Computed values

Q: What does PET-OMat-S (machine-learned potential) give for the (100) face of Pd₃Ag (space group I4/mmm) (film thickness 3.9 Å)?
A: The surface energy per unit area is 1.3 J m⁻².

Q: What does PBEsol give for the (110) face of RhPd (space group P4/mmm) (film thickness 7.7 Å)?
A: The mean nearest-neighbour (NN) spacing is 2.644 Å, the height difference between the highest and lowest nuclei in the film is 5.790 Å and the shortest interatomic distance is 2.623 Å.

Task: estimate the HSE06@PBE result for ordered Ba₀.₅Sr₀.₅HfO₃ (space group P4/mmm).
Answer: computed band-gap energy 5.4 eV

Task: estimate the r²SCAN result for a Cr-on-Si substitution in sillimanite (Al₂SiO₅) (1 out of 4).
Answer: substitution energy 3.9 eV

In experiments on CsCdCl3 (Pm-3m), the volume is 28.12 Å³/atom (diffraction).
Task: estimate the PBEsol result for cubic CsCdCl₃.
Answer: V/N 28 Å³ per atom

Task: estimate the rSCAN result for an isolated sheet of VS₂ (space group P3̄m1) (4-layer stack).
Answer: mean density of states in a window of roughly ±0.2 eV centred on E_F 0.681 states/eV per atom

Task: estimate the PBEsol result for the (010) face of Ta₃CN₂ (space group Amm2) (film thickness 18.3 Å).
Answer: mean density of states in a window of roughly ±0.2 eV centred on E_F 0.353 states/eV per atom

Task: estimate the vdW-DF2 result for the (010) face of ordered Ge₀.₇₅Sn₀.₂₅ (space group P2₁/m) (slab thickness 8.2 Å, H-passivated).
Answer: ionization potential 5.0 eV

Q: What does r²SCAN give for a neutral H vacancy in fluorite-type LuH2 (space group Fm-3m) (24-atom cell)?
A: The avg. 1NN radial relaxation around the defect (+ outward, − inward) is -0.002 Å and the largest displacement magnitude among host-lattice atoms is 0.023 Å.

Q: What does optB88-vdW give for a (111) film of La3In (about 9 Å thick)?
A: The mean density of states in a window of roughly ±0.2 eV centred on E_F is 1.426 states/eV per atom.

Q: What does MACE-MPA-0 (machine-learned potential) give for ordered LiZnAs₀.₇₅P₀.₂₅ (space group P4̄3m)?
A: The V/N is 17 Å³ per atom.

Q: What does PBE give for TiRuNiAl (space group P4mm)?
A: The mean density of states in a window of roughly ±0.2 eV centred on E_F is 0.378 states/eV per atom and the average v_F is 3.836 10⁵ m/s.

Task: estimate the PBEsol result for the (100) face of LiSbTe₂ (space group P4̄2₁m) (film thickness 7.3 Å).
Answer: mean nearest-neighbour (NN) spacing 2.743 Å, height difference between the highest and lowest nuclei in the film 6.679 Å and shortest interatomic distance 2.693 Å

Q: What does PBE give for ordered Ge₀.₅Si₀.₅O₂ (space group C222₁)?
A: The cell length a is 7.173 Å, the b lattice parameter is 7.181 Å, the c-axis length is 7.111 Å, the D_calc is 2.987 g cm⁻³, the mean nearest-neighbour (NN) spacing is 1.656 Å and the shortest interatomic distance is 1.635 Å.

Q: What does PBEsol give for AlB₂P₂As (space group P3m1) (remark: without LO-TO splitting)?
A: The ω_max(Γ) is 721 cm⁻¹.

Task: estimate the r²SCAN+D3(BJ) result for a Si-on-Ga substitution (next to 3 As and 1 P) in ordered Ga₀.₅Al₀.₅P₀.₅As₀.₅ (space group P3m1) (1 out of 8).
Answer: computed largest eigenvalue gap in the neighborhood of the Fermi level 1.174 eV and computed E_LUMO − E_HOMO 0.000 eV